At the r2SCAN level, O substituting for N (site 4 of 4) in In3AlN4 (Pc) (1 in 16) shows an a-axis length of 5.575 Å, a b-axis lattice constant of 6.894 Å, a lattice parameter c of 5.915 Å, an average distance from the dopant site to its 4 nearest neighbors of 2.188 Å and a relative change in mean atomic volume of 0.638 %.
According to MS1, SrAl2S4 (strontium aluminum sulfide) (No. 97) has a conduction-band effective mass of 0.62 m_0.
At the LDA level, La2MoO6 (I41/acd) (remark: doubtful: it includes the strain energy of another functional's geometry) shows a formation energy of -3.2 eV per atom.
According to vdW-DF3-opt1, Mo substituting for Hf in Hf6Zr2N (hafnium zirconium nitride) (No. 225) (1 in every 24 substituted) has an average DOS within approximately ±0.4 eV of the Fermi level of 1.100 states/eV per atom.
At the HSE06 level, a neutral Ga interstitial in YRh2GaSi (P4/nmm) (30-atom cell) shows an average DOS within approximately ±0.4 eV of the Fermi level of 0.294 states/eV per atom.
At the r2SCAN level, vanadium substituting for Zr in ZrNb3O6 (zirconium niobium oxide) (No. 148) (1 in every 4 substituted) (remark: doubtful: the moment doesn't fit the electron count, so bands are partly filled on this k-mesh) shows a net spin magnetisation per cell of 1.222 Bohr magnetons and a highest spin magnetic moment among all atomic sites of 1.537 Bohr magnetons.
At the HSEsol level, a neutral vacancy on the Cu sublattice (site 4 of 7) in Pd2Cu13 intermetallic (No. 2) (30-atom supercell) shows an average DOS within approximately ±0.4 eV of the Fermi level of 0.232 states/eV per atom.
According to PBEsol, Y substituting for Zr in rock-salt ZrN (No. 225) (1 in every 16 substituted) (remark: doubtful) has a substitution energy E_sub of 0.2 eV.
At the HSE06 level, a (11-20)-oriented surface of Mg3TiRh4 intermetallic (No. 166) (6.5 Å thick) shows an average DOS within approximately ±0.2 eV of the Fermi level of 0.323 states/eV per atom.
According to r2SCAN+D3(BJ), Pb substituting for Sn in HfSnTe4 (hafnium tin telluride) (No. 156) (1 in every 4 substituted) has a substitution energy E_sub of 0.5 eV.
According to PBEsol, V4Co3Pd3 intermetallic (No. 6) has an average DOS within approximately ±0.4 eV of the Fermi level of 1.251 states/eV per atom, a spin polarization near the Fermi level of 1.57 %, a highest spin magnetic moment among all atomic sites of 0.455 Bohr magnetons and an E_mix (ref. V2Co3 and V2Pd3, both Cmcm) of 73.20 meV/atom.
According to rVV10, W substituting for Ge in chalcopyrite-type ZnGeP2 (1 in every 10 substituted) has a computed HOMO-LUMO gap of 0.159 eV.
At the HSE06 level, TaNbO5 (Pmc21) (remark: doubtful: it includes the strain energy of another functional's geometry) shows an E_mix (ref. Ta2O5 and Nb2O5, both Pbam) of 1.597 meV/atom.
At the r2SCAN level, TaNO (I41md) shows an average volume per atom of 13 Å³ per atom. Experiment gives TaNO (P21/c) a volume of 10.76 Å³/atom (diffraction).
According to LDA, a (110)-oriented surface of Mg2Hf2Ti intermetallic (No. 139) (8.5 Å thick) has an average DOS within approximately ±0.2 eV of the Fermi level of 1.136 states/eV per atom.
According to r2SCAN+D3(BJ)-ATM, V substituting for Si in sillimanite (Al2SiO5) (Pnma) (1 in 4) has a net spin magnetisation per cell of 1 Bohr magnetons and a highest spin magnetic moment among all atomic sites of 0.757 Bohr magnetons.